Crystal  Space group  Case  Functional  Remark  Result  observed
NbCl₂I₂  Immm, orthorhombic  neutral vacant I site (site 2 of 2), 40-atom cell  DD-r²SCANH  -  computed maximum bandgap in the neighbourhood of the Fermi energy 1.451 eV; net spin magnetic moment per cell 1 μB; highest spin moment of any atom 0.205 μB  -
LiLa2FeO6  R-3  Y substituting for La, 1 in 8  evGW0@r²SCAN  not the ground state  computed maximum bandgap in the neighbourhood of the Fermi energy 3.053 eV; computed energy gap between occupied and unoccupied states 3.053 eV  -
Zn₇CdS₆Se₂  Cm, monoclinic  As-for-S substitution (site 1 of 6), 1 in 12  DFT (LDA)  doubtful  computed maximum bandgap in the neighbourhood of the Fermi energy 1.150 eV  -
VK₃O₈  I4̄2m, tetragonal  W-for-vanadium substitution, 1 in 4  DFT (PBEsol)  -  computed maximum bandgap in the neighbourhood of the Fermi energy 1.089 eV; computed energy gap between occupied and unoccupied states 0.000 eV  -
Y₂Si₂O₇  P2₁/m, monoclinic  Se-for-Si substitution (site 2 of 2), 1 in 8  DD-r²SCANH  -  computed maximum bandgap in the neighbourhood of the Fermi energy 8.232 eV; computed energy gap between occupied and unoccupied states 8.232 eV  -
Pb2Ti4O9F2  C2/m  neutral O vacancy (site 3 of 5), 34-atom cell  DFT (r2SCAN)  -  computed maximum bandgap in the neighbourhood of the Fermi energy 2.602 eV; computed energy gap between occupied and unoccupied states 0.000 eV  undoped Pb2Ti4O9F2 (C2/m): optical gap = 3.0 eV (at an unstated temperature, by diffuse reflectance spectroscopy)
stannite ZnCu₂SiTe₄  -  Se-for-Te substitution, 1 in 16  hybrid DFT (HSE06)  -  computed maximum bandgap in the neighbourhood of the Fermi energy 1.099 eV; computed energy gap between occupied and unoccupied states 1.099 eV  undoped ZnCu2SiTe4 (tetragonal, I-42m): band gap = 1.47 eV
AlGa₄In₂Sb₇  Imm2, orthorhombic  neutral Al-on-In antisite, 28-atom cell  hybrid DFT (HSE06)  -  computed maximum bandgap in the neighbourhood of the Fermi energy 0.746 eV; computed energy gap between occupied and unoccupied states 0.746 eV  -
ScBiS3  P21/m  -  DFT (PBEsol)  -  computed maximum bandgap in the neighbourhood of the Fermi energy 0.993 eV; computed energy gap between occupied and unoccupied states 0.993 eV  -
Zn₅CdS₆  R3, rhombohedral  -  hybrid DFT (HSE06)  -  computed maximum bandgap in the neighbourhood of the Fermi energy 3.136 eV; computed energy gap between occupied and unoccupied states 3.136 eV  -
GaAl7Sb8  P1  -  hybrid DFT (HSE06)  -  computed maximum bandgap in the neighbourhood of the Fermi energy 1.638 eV; computed energy gap between occupied and unoccupied states 1.638 eV  -
CdCN₂  R3̄m, rhombohedral  -  hybrid DFT (HSE06)  -  computed maximum bandgap in the neighbourhood of the Fermi energy 3.629 eV; computed energy gap between occupied and unoccupied states 3.629 eV  -
HgB4O7  Pmn21  Ga substituting for Hg, 1 in 4  HISS  -  computed maximum bandgap in the neighbourhood of the Fermi energy 3.596 eV; computed energy gap between occupied and unoccupied states 2.027 eV; net spin magnetic moment per cell 1 μB; highest spin moment of any atom 0.265 μB  -
Ca2SnO4  Pbam  -  hybrid DFT (HSE06)  -  computed maximum bandgap in the neighbourhood of the Fermi energy 4.545 eV; computed energy gap between occupied and unoccupied states 4.545 eV  band gap = 5.05 eV
AlGa₃In₃As₇  Cm, monoclinic  -  hybrid DFT (HSE06)  -  computed maximum bandgap in the neighbourhood of the Fermi energy 0.940 eV; computed energy gap between occupied and unoccupied states 0.940 eV  -
chalcopyrite GaAgSe₂  I4̄2d, tetragonal  -  hybrid DFT (HSE06)  -  computed maximum bandgap in the neighbourhood of the Fermi energy 1.411 eV; computed energy gap between occupied and unoccupied states 1.411 eV  band gap = 1.83 eV (polycrystal, 10 K, photoluminescence)
FeIn₇P₈  Fmm2, orthorhombic  close pair  DFT (r2SCAN)  -  computed maximum bandgap in the neighbourhood of the Fermi energy 0.240 eV; computed energy gap between occupied and unoccupied states 0.240 eV  -
In₆P₄AsSb  C2, monoclinic  neutral O interstitial, 36-atom cell  hybrid DFT (HSE06)  -  computed maximum bandgap in the neighbourhood of the Fermi energy 0.891 eV; computed energy gap between occupied and unoccupied states 0.891 eV  -
Ga₂CdSe₂Te₂  C2, monoclinic  neutral vacant Te site, 35-atom cell  hybrid DFT (HSE06)  doubtful: the step to a band edge, which was taken from another method's bands, may not hold here  computed maximum bandgap in the neighbourhood of the Fermi energy 1.844 eV; computed energy gap between occupied and unoccupied states 1.844 eV  -
SrCaAl4O8  Imm2  N substituting for O (site 1 of 3), 1 in 24  DD-r²SCANH  doubtful  computed maximum bandgap in the neighbourhood of the Fermi energy 5.450 eV  -
SnPb₄Se₂Te₃  Cm, monoclinic  neutral vacant Pb site (site 1 of 4), 30-atom cell  SCAN0  doubtful  computed maximum bandgap in the neighbourhood of the Fermi energy 1.151 eV  -
LiSbS₂  R3̄, rhombohedral  neutral vacant S site (5-fold site), 48-atom cell  DFT (r2SCAN)  -  computed maximum bandgap in the neighbourhood of the Fermi energy 0.958 eV; computed energy gap between occupied and unoccupied states 0.958 eV  -
InScN₂  Pm, monoclinic  Si-for-In substitution (site 1 of 3), 1 in 6  MS1  -  computed maximum bandgap in the neighbourhood of the Fermi energy 1.694 eV; computed energy gap between occupied and unoccupied states 0.000 eV  -
Ti₄ZrS₁₀  P3̄m1, trigonal  -  r²SCAN+rVV10  -  computed maximum bandgap in the neighbourhood of the Fermi energy 0.331 eV; computed energy gap between occupied and unoccupied states 0.331 eV  -